Computed values

VMoSeTe₃, two-dimensional structure, in-plane strain: +1.2%, biaxial by DFT-PBE -> magnetic moment per atom 0.15 Bohr magnetons per atom
VCuCl₂F (C2/m), external pressure of 1.5 GPa by BLYP -> magnetic moment per atom 0.00 Bohr magnetons per atom
FeCo₂NiB₂ (Fmm2), -3% isotropic strain within the (100) plane by WC -> magnetic moment per atom 0.67 Bohr magnetons per atom
SbVSe4 (P-6m2), spins alternating (10-10) planes by DFT (LDA) -> magnetic moment per atom 0.00 Bohr magnetons per atom
FeGeSi (Ima2), spins alternating (110) planes by DFT-PBE -> magnetic moment per atom 0.00 Bohr magnetons per atom
Fe₃Cu₃Sb₂ (P4̄m2) by BLYP -> magnetic moment per atom 0.80 Bohr magnetons per atom
ScMn₆Ge₆ (P6/mmm) by DFT-PBE -> magnetic moment per atom 0.89 Bohr magnetons per atom
TaCrN₂ (P4/mmm), +1.5% isotropic strain within the (001) plane by DFT-PBEsol -> magnetic moment per atom 0.60 Bohr magnetons per atom
CrPb (P6₃/mmc), in the CrSb lattice by DFT-PBE (remark: doubtful) -> magnetic moment per atom 1.39 Bohr magnetons per atom
VSnS₂Se₂ (P3m1), +2.25% isotropic strain within the (0001) plane by PBE+D3(BJ) -> magnetic moment per atom 0.17 Bohr magnetons per atom
Rb₂AgMnF₆ (Fm3̄m), +1.6% strain applied along the [111] axis by DFT-PBEsol -> magnetic moment per atom 0.40 Bohr magnetons per atom
Na2LaNdO4 (I-4m2), +2% uniaxial strain along [110] by DFT-PBEsol -> magnetic moment per atom 0.38 Bohr magnetons per atom
Sr₂Mn₂ZnBi₃ (I4mm) by DFT-r2SCAN -> magnetic moment per atom 0.91 Bohr magnetons per atom
La2TiFeO6 (Amm2) by DFT-PBE -> magnetic moment per atom 0.40 Bohr magnetons per atom
FeCoB2 (Pmc21) by DFT-PBEsol -> magnetic moment per atom 0.26 Bohr magnetons per atom
RuWO₅ (I4mm) by r2SCAN+rVV10 -> magnetic moment per atom 0.21 Bohr magnetons per atom
manganese metagermanate (R3c), external pressure of 10 GPa by DFT-r2SCAN (remark: not the ground state) -> magnetic moment per atom 1.00 Bohr magnetons per atom
FePb2TaSe6 (Fm-3m) by LDA+U -> magnetic moment per atom 0.46 Bohr magnetons per atom
CuAl2-type CrSb2 (I4/mcm), spins ferromagnetic by rSCAN -> magnetic moment per atom 0.78 Bohr magnetons per atom [experiment: CrSb2 (I4/mcm): saturation moment per atom = 0.4 μB (saturation moment)]
GdZnPO (R-3m) by MS2 -> magnetic moment per atom 1.75 Bohr magnetons per atom
FeCo₂WO₆ (P1) by DFT-r2SCAN -> magnetic moment per atom 1.00 Bohr magnetons per atom
Co₂SSe (P4mm) by rev-vdW-DF2 (remark: doubtful) -> magnetic moment per atom 0.11 Bohr magnetons per atom
tetragonal La₂CoO₄ (I4/mmm), +2% biaxial (110) strain at constant perpendicular cell length by DFT-PBE -> magnetic moment per atom 0.29 Bohr magnetons per atom
AlVS4 (P-6m2) by PBE+D3(BJ) -> magnetic moment per atom 0.20 Bohr magnetons per atom